{"formula": "NbMoSSe3", "sg": "P3m1", "xc": "DFT (r2SCAN)", "remark": "doubtful: it includes the strain energy of another functional's geometry", "formation energy per atom [eV atom⁻¹]": -0.92}
{"formula": "Ga2InB3N6", "sg": "P3m1", "xc": "PET-MAD-S 1.6 (machine-learned potential)", "formation energy per atom [eV atom⁻¹]": -0.35}
{"formula": "HfNbTi2Si4 (hafnium niobium titanium silicide)", "sg": "Pmmm", "case": "+0.8% isotropic strain within the (100) plane", "xc": "DFT-PBEsol", "maximum first-shell bond length around hafnium [Å]": 2.935, "relative change in the (100) interplanar spacing [%]": -0.758}
{"formula": "GaIn3SbP3", "sg": "R3m", "case": "-1% isotropic strain within the (0001) plane", "xc": "GW (G0W0@PBE)", "calculated minimum direct energy gap [eV]": 0.552}
{"formula": "PbBi2TiO6 (lead bismuth titanium oxide)", "sg": "R3", "case": "+1% isotropic strain within the (0001) plane", "xc": "DFT (LDA)", "remark": "doubtful", "conduction-band effective mass [m₀]": 0.85}
{"formula": "ordered Sn0.5Ge0.5N", "sg": "Ima2", "xc": "DFT-PBEsol", "calculated band-gap energy [eV]": 0.74}
{"formula": "Ga3PAs2", "sg": "P3m1", "case": "at the lattice parameters of In3PAs2", "xc": "GFN1-xTB (tight binding)", "Hill-averaged shear modulus GH [GPa]": 24.05, "VRH Young's modulus [GPa]": 55.57, "single-crystal elastic constant C11 [GPa]": 60.16, "single-crystal elastic constant C12 [GPa]": 11.62, "single-crystal elastic constant C13 [GPa]": 8.76, "single-crystal elastic constant C33 [GPa]": 63.20}
{"formula": "BiScO3 (bismuth scandium oxide)", "sg": "P4mm", "xc": "hybrid DFT (HSE06)", "calculated minimum direct energy gap [eV]": 3.526}
{"formula": "SrPbTi2O6 (strontium lead titanium oxide)", "sg": "Imm2", "case": "+1.5% uniaxial deformation along [001]", "xc": "DFT-PBE", "conduction-band effective mass [m₀]": 0.87}
{"formula": "NaLiLu2O4 (sodium lithium lutetium oxide)", "sg": "I-4m2", "xc": "MACE-MPA-0 (machine-learned potential)", "bulk modulus [GPa]": 106}
{"formula": "Fe3Rh", "sg": "R-3m", "xc": "DFT (r2SCAN)", "remark": "doubtful: it includes the strain energy of another functional's geometry", "formation energy per atom [eV atom⁻¹]": -0.04}
{"formula": "Ta2O5 (tantalum oxide)", "sg": "Cmmm", "case": "+4.5% uniaxial deformation along [001]", "xc": "DFT-PBE", "lattice parameter a [Å]": 3.854, "unit-cell parameter b [Å]": 13.13, "unit-cell parameter c [Å]": 4.064, "mass per unit volume [g cm⁻³]": 7.136, "average nearest-neighbor distance [Å]": 1.970, "d_min(Ta–first shell) [Å]": 1.909, "measured": "unstrained Ta2O5 (β, orthorhombic): density 8.18 g/cm³"}
{"formula": "Co-Cu compound Co5Cu3", "sg": "Fmm2", "case": "-1% isotropic strain within the (010) plane", "xc": "DFT-PBEsol", "calculated band-gap energy [eV]": 0.00}
{"formula": "Rb3MnF7 (rubidium manganese fluoride)", "sg": "P4/mbm", "xc": "PBE+U", "mean atomic volume [Å³/atom]": 18.4, "measured": "volume 17.35 Å³/atom (diffraction)"}
{"formula": "SnZn4SiO8", "sg": "F-43m", "case": "[110], [001] shear strain component = +3.6%", "xc": "revTPSS", "calculated minimum direct energy gap [eV]": 1.463}
{"formula": "ThPt2Ge2 (thorium platinum germanide)", "sg": "P4/nmm", "xc": "AM05", "remark": "doubtful: it includes the strain energy of another functional's geometry", "formation energy per atom [eV atom⁻¹]": -0.96}
{"formula": "CuAu-ordered InGaP2", "sg": "P-4m2", "case": "+0.75% uniaxial strain along [110]", "xc": "DFT-PBEsol", "mean atomic volume [Å³/atom]": 22.7}
{"formula": "SiC", "sg": "P6_3/mmc", "xc": "hybrid DFT (HSE06)", "calculated band-gap energy [eV]": 1.41, "measured": "SiC (α (mainly 6H), P63mc): band gap 2.86 eV (298 K)"}
{"formula": "InAlO3 (indium aluminum oxide)", "sg": "R32", "case": "+2.25% uniaxial deformation along [0001]", "xc": "DFT (LDA)", "mean atomic volume [Å³/atom]": 10.4}
{"formula": "NaCl-type RbH", "xc": "DFT-PBEsol", "mean clamped-ion dielectric constant": 2.956, "mean long-wavelength refractive index": 1.719, "optical anisotropy Δn (ne − no)": 0.000}
{"formula": "TaWSe4 (tantalum tungsten selenide)", "case": "2D form, uniaxial strain of +4.8% parallel to the shortest primitive vector", "xc": "DFT-PBE", "average DOS within approximately ±0.2 eV of the Fermi level [states/eV per atom]": 0.468, "energy relative to the unstrained structure [meV per atom]": 20.97, "uniaxial stress (tension positive) [N/m]": 4.019}
{"formula": "C15 Pt2La", "sg": "Fd-3m", "xc": "DFT-PBEsol", "mean atomic volume [Å³/atom]": 19.4, "measured": "volume 19.63 Å³/atom (diffraction)"}
{"formula": "TaLi2SbO6", "sg": "R3", "case": "at 3 GPa", "xc": "MACE-MPA-0 (machine-learned potential)", "mean atomic volume [Å³/atom]": 10.6}
{"formula": "Pd2NiGe2Si", "sg": "P-4m2", "case": "-3.6% biaxial strain in the (001) plane", "xc": "DFT-PBEsol", "relative change in the (001) interplanar spacing [%]": 4.259}
{"formula": "Fe-Pt-Co compound Fe9Pt2Co", "sg": "P4/mmm", "xc": "DFT-PBEsol", "remark": "doubtful: it includes the strain energy of another functional's geometry", "formation energy per atom [eV atom⁻¹]": -0.01}
{"formula": "CdMg2Sb2 (cadmium magnesium antimonide)", "sg": "P-3m1", "xc": "PW91", "formation energy per atom [eV atom⁻¹]": -0.21}
{"formula": "SnZnPAs", "sg": "Pmm2", "case": "-0.5% uniaxial deformation along [010]", "xc": "rev-vdW-DF2", "mean atomic volume [Å³/atom]": 24.8}
{"formula": "Mg3CuCl8 (magnesium copper chloride)", "case": "2D form, under an in-plane biaxial strain of +0.8%", "xc": "DFT-PBE", "magnetic moment per atom [μB per atom]": 0.08}
{"formula": "Bi4Se3Te3", "sg": "Pm", "case": "+1.5% biaxial strain in the (001) plane, other dimensions held", "xc": "PBE+D3(BJ)", "remark": "doubtful: the k-points may have missed a band edge, or a crossing of bands", "calculated band-gap energy [eV]": 0.72}
{"formula": "Ru-Rh-Pt compound Ru2RhPt", "sg": "P3m1", "xc": "SevenNet-0 (machine-learned potential)", "remark": "without LO-TO splitting", "ω_max(Γ) [cm-1]": 238}
{"formula": "ScNbH2", "sg": "Pmmm", "case": "+3.6% biaxial strain in the (100) plane", "xc": "PET-MAD-S 1.6 (machine-learned potential)", "remark": "without LO-TO splitting", "ω_max(Γ) [cm-1]": 1483}
{"formula": "Mn-Fe-Co compound MnFeCo2", "sg": "Imm2", "xc": "DFT-PBEsol", "magnetic moment per atom [μB per atom]": 2.16}